formula	symmetry	system	experiment	functional	remark	result
Fr3Cs3H2Br4	C2/m	-	-	PBEsol	doubtful	harmonic mean of the directional hole effective masses 6.913 m0
TlAlSSe	Pm	-	-	rVV10	-	mean atomic volume 27.4 Å3/atom
PtNiSi4	R-3m	-	-	PET-OMat-S (machine-learned potential)	-	bulk modulus 136 GPa
CsNaS	R-3m	-	-	PBEsol	-	calculated electronic band gap 2.13 eV
OsGaCl6	R-3m	-	-	AM05	not the ground state	largest single-site spin moment (m_max) 0.737 μB
zincblende mercuric telluride	-	biaxial ε_∥ = -1.2%, (001) plane	HgTe (zinc blende, F-43m): highest zone-centre phonon 116 cm⁻¹ (film, 1.5 K, resonant Raman scattering)	PET-MAD-S 1.6+D3(BJ) (machine-learned potential)	without LO-TO splitting	top zone-centre optical mode 110 cm-1
r-BN	R3m	-1% uniaxial strain along [11-20]	unstrained BN (3-layer polytype, R3m): optical gap 5.95 eV (8 K, micro-photoluminescence)	HSE06	-	calculated electronic band gap 5.35 eV
CsLiTe	P-6m2	-	-	PBEsol	-	ρ 4.099 g/cm³; average nearest-neighbor distance 3.131 Å; lattice constant a 4.762 Å; c lattice constant 5.517 Å; average distance from the Te site to its 3 nearest neighbors 2.749 Å
MoSi2-type Cr2Al	-	[100] axis strained uniaxially by +1%	-	HSE12	-	mean atomic volume 12.2 Å3/atom
magnesium boronitride	P4/mmm	[110] axis strained uniaxially by +1.2%	unstrained Mg3BN3 (P63/mmc): volume 12.46 Å³/atom (diffraction)	PBEsol	-	mean atomic volume 10.7 Å3/atom
β-Ti3Au	Pm-3n	-	volume 16.54 Å³/atom (diffraction)	r2SCAN+SOC	-	mean atomic volume 16.4 Å3/atom
BaSrNi2Ru2Ge4	C222	at the lattice parameters of BaCaNi2Ru2Ge4	-	r2SCAN	-	D(E) averaged from about 0.2 eV below to about 0.2 eV above E_F 0.368 states/eV per atom